Calculated properties

Task: estimate the PET-OMAD-S (machine-learned potential) result for Sn3Ge3SeS3Te2 (P1).
Answer: volume 24.5 Å³/atom

Q: What does PBEsol give for La3Cu2Sn4 (C2/m, no. 12) (-2% biaxial strain parallel to (100))?
A: The volume is 25.1 Å³/atom.

Q: What does r2SCAN give for aluminium tetraoxycarbide (Cmc21, no. 36)?
A: The volume is 12.4 Å³/atom.
In the lab, Al4CO4 (Cmc21) shows a volume of 12.46 Å³/atom (diffraction).

Q: What does PET-MAD-S 1.6 (machine-learned potential) give for MgIr2Pb2 (Pmmn, no. 59)?
A: The volume is 20.4 Å³/atom.

Q: What does HSE06 give for La2Pt2Pd2P3 (I-4m2, no. 119)?
A: The volume is 18.7 Å³/atom.

Task: estimate the PET-MAD-S 1.6+D3(BJ) (machine-learned potential) result for C4Si (R3m, no. 160) (-2.4% uniaxial strain parallel to [0001]).
Answer: volume 7.3 Å³/atom

Task: estimate the r2SCAN+rVV10 result for N-Nb2O5 (C2/m).
Answer: volume 14.0 Å³/atom
As measured, Nb2O5 (C2/c) has a volume of 11.91 Å³/atom (diffraction).

Task: estimate the MACE-MPA-0 (machine-learned potential) result for CrWN2 (Pmm2, no. 25) (-1.6% biaxial strain parallel to (001)).
Answer: volume 8.9 Å³/atom

Q: What does PBEsol give for Ga2SSe2 (I41md, no. 109) (at 2 GPa)?
A: The volume is 25.3 Å³/atom.

Task: estimate the r2SCAN result for H6InGaN2F6 (Cm, no. 8) (-2% biaxial strain parallel to (001)).
Answer: volume 9.6 Å³/atom

Task: estimate the SevenNet-l3i5 (machine-learned potential) result for Ba2SrIrS6 (Fm-3m, no. 225).
Answer: volume 26.8 Å³/atom

Q: What does PET-OMat-S (machine-learned potential) give for Co3AgPd2Sb6 (R-3, no. 148)?
A: The volume is 19.4 Å³/atom.